DFT results

* WRuN2 [P63/mmc]: WC computed band gap Eg 0.0 eV
* AlGa2P3 [I-4m2]: HSE06@PBE computed band gap Eg 2.3 eV
* CePO4 [P6222]: PBEsol computed band gap Eg 0.0 eV
* Hg2H [P-3m1]: PBEsol volume per atom 17 Å³ per atom
* AgNiPdSn [P3m1]: revPBE volume per atom 18 Å³ per atom
* Ti6CN5 [P2/m], +3% uniaxial strain along [010]: LDA (remark: doubtful: the average over energy may be far from the value at the Fermi level itself, and can even change the other way) density of states within about 0.4 eV of the Fermi energy 0.404 states/eV per atom
* Ba2TiSnO6 [Fm-3m], at 2 GPa: rigid-ion Morse (force field) volume per atom 13 Å³ per atom
* TiRu2Al [P4/mmm], +3% uniaxial strain along [001]: PBEsol volume per atom 14 Å³ per atom
* B1 cesium fluoride, +2% biaxial strain in the (001) plane: MACE-MPA-0 (machine-learned potential) (remark: without LO-TO splitting) highest-frequency Γ mode without LO–TO splitting 119 cm⁻¹; vs experimental value: CsF (Fm-3m): highest zone-centre phonon = 127 cm⁻¹ (film, far-infrared transmission)
* ZrTiSi4 [Amm2]: PBEsol maximum first-shell Zr–neighbour separation r_max 2.991 Å
* SnWTe4 [P-6m2], +3% biaxial strain in the (0001) plane, other dimensions held: LDA density of states within about 0.2 eV of the Fermi energy 0.393 states/eV per atom
* Zr4CSb4 [I4/mmm]: PET-OMAD-S (machine-learned potential) volume per atom 30 Å³ per atom
* Ta3Nb3Al4 [Amm2]: r²SCAN calculated density 9.113 g/cm^3, mean nearest-neighbour (NN) spacing 2.594 Å, length of lattice vector a 3.487 Å, cell parameter along the b axis 9.864 Å, c 9.849 Å, average distance from the Al site to its 9 nearest neighbors 2.691 Å
* O3-lithium nickel oxide: revPBE ⟨vF⟩ 1.575 10⁵ m/s, spin polarization P close to the Fermi level 100 %, highest spin moment of any atom 0.800 μ_B
* AlSb [F-43m], on the lattice of GaSb: PBE+D3 (remark: without LO-TO splitting) highest-frequency Γ mode without LO–TO splitting 313 cm⁻¹; vs experimental value: unstrained AlSb (F-43m): highest zone-centre phonon = 319 cm⁻¹ (infrared reststrahlen reflectivity)
* CdInTeSe [P4/mmm]: r²SCAN computed band gap Eg 0.0 eV
* wurtzite silicon carbide, started as wurtzite: Tersoff (force field) volume per atom 10 Å³ per atom; vs experimental value: volume = 10.34 Å³/atom (diffraction)
* BaGe [Cmcm]: AM05 volume per atom 32 Å³ per atom; vs experimental value: volume = 32.45 Å³/atom (diffraction)
* AlAsS2Se2 [P-4], +2% uniaxial strain along [110]: PET-OMat-S+D3(BJ) (machine-learned potential) elastic strain energy 0.230 meV atom⁻¹, uniaxial stress σ (positive in tension) 0.152 GPa
* ZrTi2MoN4 [R3m]: LDA density of states within about 0.2 eV of the Fermi energy 0.465 states/eV per atom
* fct CoPt, spins ferromagnetic: PBEsol magnetic moment 1.1 Bohr magnetons per atom; vs experimental value: CoPt (P4/mmm): net moment = 1.2 μB/atom
* Ti2NBr [P-6m2]: PET-OMat-S (machine-learned potential) VRH shear modulus G 101.6 GPa, VRH-averaged elastic modulus E 238.7 GPa, elastic tensor component C11 287.8 GPa, elastic tensor component C12 64.27 GPa, elastic tensor component C13 31.31 GPa, elastic tensor component C33 272.8 GPa
* SiGe [R-3m], +3% uniaxial strain along [11-20], other dimensions held: Tersoff (force field) lowest optical phonon frequency at Γ (imaginary shown as negative) 138.3 cm⁻¹
* GaBNAs [Pmm2]: LDA density of states within about 0.2 eV of the Fermi energy 0.374 states/eV per atom, ⟨vF⟩ 5.595 10⁵ m/s